Computed values

* Ir<sub>4</sub>Nb<sub>5</sub>Rh(101) (space group P4/mmm, no. 123), film thickness 8.4 Å: HSE computed band gap 0.00 eV
* W3GaAl3Ge2 (space group C2), (001) surface, 6.7 Å film: PET-OMat-S (machine-learned potential) surface energy 1.82 J/m2
* CTi<sub>2</sub> (space group I4<sub>1</sub>/amd, no. 141): vdW-DF3-opt1 density of states within about 0.4 eV of the Fermi level 0.543 states/eV per atom
* MgNaSb (space group P4/nmm, no. 129), Te<sub>Sb</sub>, 1/16 substitution: PET-OMat-S (machine-learned potential) substitution energy -0.58 eV
* CIn<sub>5</sub>N<sub>5</sub>Sc (space group P1, no. 1), two dopants in close proximity: r²SCAN lattice constant a 6.762 Å, lattice constant b 6.560 Å, lattice constant c 9.497 Å, shortest distance between the two C atoms 2.973 Å
* YMoN3 (space group Pmc21): LDA (remark: doubtful: it includes the strain energy of another functional's geometry) formation energy -1.24 eV/atom
* InGaP2 (space group P1), Si substituting for Ga (site 2 of 2), 1 in 8: HSE computed widest gap near the Fermi level 1.688 eV, computed gap between filled and empty levels 0.000 eV; vs observed: undoped InGaP2 (alloy, F-43m): band gap = 1.9 eV (295 K)
* Cl<sub>6</sub>Li<sub>2</sub>RbY (space group R-3, no. 148): HSE volume 29.7 Å³/atom
* CdGeO<sub>4</sub>Zn (space group Cmcm, no. 63), neutral V<sub>O</sub> (4-fold site), 28-atom host supercell, chemical potentials taken from the elemental phases: MACE-MPA-0+D3(BJ) (machine-learned potential) formation energy 3.92 eV
* CN<sub>3</sub>Zr<sub>4</sub> (space group P4/mmm, no. 123): SOGGA11 density of states within about 0.4 eV of the Fermi level 0.291 states/eV per atom
* MnCoPtNi6 (space group Cm): GGA-PBEsol mean distance from Co to its 12 nearest neighbours 2.505 Å, mean distance from Mn to its 12 nearest neighbours 2.525 Å
* LaCu2F6 (space group C2/m): r²SCAN formation energy -2.79 eV/atom
* K2UF6 (space group P-62m), (10-10) surface, 11.3 Å film: GGA-PBEsol largest spin moment on one atom 1.654 μB
* Hf2ZrS3Se3 (space group P31m), sheet, 2 layers: HSE06+D3 cleavage energy 0.25 J/m2
* La5Ag3 (space group P4/mmm): HSE (remark: doubtful: it includes the strain energy of another functional's geometry) formation energy -0.18 eV/atom
* NiSe<sub>6</sub>V<sub>2</sub> (space group C2/m, no. 12): r2SCAN+rVV10 (remark: doubtful: it includes the strain energy of another functional's geometry) formation energy -0.61 eV/atom
* Y4HfZrAs5P (space group Cm): BEEF-vdW density of states within about 0.4 eV of the Fermi level 0.302 states/eV per atom
* Au<sub>2</sub>KTe<sub>2</sub>Tl (space group P-3m1, no. 164), neutral K<sub>i</sub>, 24-atom host supercell, chemical potentials taken from the elemental phases: r²SCAN formation energy 0.24 eV
* S<sub>3</sub>SeSnW (space group Pmm2, no. 25): rVV10 density of states within about 0.4 eV of the Fermi level 0.382 states/eV per atom
* MnO<sub>2</sub> (space group Pnnm, no. 58): HSE density of states within about 0.4 eV of the Fermi level 0.000 states/eV per atom, largest spin moment on one atom 2.649 μB; vs observed: MnO2 (rutile, P42/mnm): ordered moment = 2.34 μB (for Mn, neutron scattering)
* Ba2OFAt (space group C2/m), neutral F vacancy, 30-atom cell, from the pure elements: GGA-PBEsol formation energy 6.11 eV
* K<sub>2</sub>Li<sub>2</sub>S<sub>4</sub>Th (space group C2/m, no. 12): HISS (remark: doubtful) mean electron effective mass 0.76 m_e
* AuCa<sub>2</sub>Pt<sub>4</sub>Sn<sub>3</sub> (space group P-4m2, no. 115), neutral Ca<sub>Sn</sub> (5-fold site), 30-atom host supercell, chemical potentials taken from the elemental phases: HSE (remark: doubtful: it includes the strain energy of another functional's geometry) formation energy 0.75 eV
* AcH<sub>6</sub>Rh (space group R-3m, no. 166), Ti<sub>Rh</sub>, 1/4 substitution: SevenNet-l3i5+D3(BJ) (machine-learned potential) substitution energy 0.62 eV